Calculated properties

pseudocubic Si3P4 in P-43m by r2SCAN+rVV10 => average volume per atom 18.6 Å³ per atom
Sc4Te2Se in R-3m by r²SCAN => average volume per atom 24.5 Å³ per atom
rock salt BaSe in Fm-3m by r2SCAN+rVV10 => average volume per atom 36.1 Å³ per atom [measured: volume = 35.94 Å³/atom (diffraction)]
Mo2NiP in I-42m by r²SCAN => average volume per atom 13.4 Å³ per atom
LaRu2SiC in Cmcm, no spin by r²SCAN => average volume per atom 16.1 Å³ per atom
Ni16Si15CO48 in P1 by r2SCAN+U => average volume per atom 10.6 Å³ per atom
MgZn2P2 in P-3m1 by r²SCAN => average volume per atom 17.3 Å³ per atom
Cs2Hf2O5 in C2/m by r²SCAN => average volume per atom 20.3 Å³ per atom
Sr6BeSi6O18 in P1 by r²SCAN => average volume per atom 14.3 Å³ per atom
Y5NiS4 in C2/m by r²SCAN => average volume per atom 21.5 Å³ per atom
scheelite-type EuMoO4 by r²SCAN => average volume per atom 13.9 Å³ per atom
LaPt4Ga6 in P-6m2 by r²SCAN => average volume per atom 17.3 Å³ per atom
Y2CoSn6 in Cmmm by r²SCAN => average volume per atom 24.1 Å³ per atom
HfZr2N in Cmc21 by r2SCAN+rVV10 => average volume per atom 17.8 Å³ per atom
AgBi7Ge8Te20 in P1 by r2SCAN+rVV10 => average volume per atom 30.5 Å³ per atom
Sr3PbMgO6 in R-3c, no spin by r²SCAN => average volume per atom 14.8 Å³ per atom
HfPdSi in Pnma by r²SCAN => average volume per atom 16.0 Å³ per atom [measured: volume = 16.05 Å³/atom (diffraction)]
Li3Sc5Te8 in R-3m by r2SCAN+rVV10 => average volume per atom 25.3 Å³ per atom
Tl2CdGeTe4 in I-42m by r2SCAN+rVV10 => average volume per atom 31.6 Å³ per atom [measured: volume = 31.08 Å³/atom (175 K, diffraction)]
ordered Cd0.8Zn0.2Te in I-4 by r2SCAN+rVV10 => average volume per atom 33.2 Å³ per atom
Mg2HfSn(SO4)6 in R3 by r²SCAN => average volume per atom 13.8 Å³ per atom
SrCaLaBiO6 in Pc by r²SCAN => average volume per atom 14.9 Å³ per atom
CaSnSe2 in R-3m by r2SCAN+rVV10 => average volume per atom 26.8 Å³ per atom
Li2In2SiS6 in Cc by r2SCAN+rVV10 => average volume per atom 21.8 Å³ per atom [measured: volume = 21.87 Å³/atom (296 K, diffraction)]
2H-CuScO2 in P63/mmc by r²SCAN => average volume per atom 12.7 Å³ per atom [measured: volume = 12.78 Å³/atom (200 K, diffraction)]
cubic La2O3 in Ia-3 by HSE06 => average volume per atom 18.3 Å³ per atom [measured: volume = 18.62 Å³/atom (diffraction)]
Lu3AlO6 in Cmc21 by r²SCAN => average volume per atom 12.3 Å³ per atom
SrAl2 in Imma by r²SCAN => average volume per atom 25.1 Å³ per atom
TiWO5 in C2/c by HSE06 => average volume per atom 15.4 Å³ per atom
Tl2Ag2TiS4 in P42/mcm by r2SCAN+rVV10 => average volume per atom 24.7 Å³ per atom
Ag2Au3 in P4/m by r²SCAN => average volume per atom 17.4 Å³ per atom
VMo4Si3 in I4/mcm by r²SCAN => average volume per atom 13.9 Å³ per atom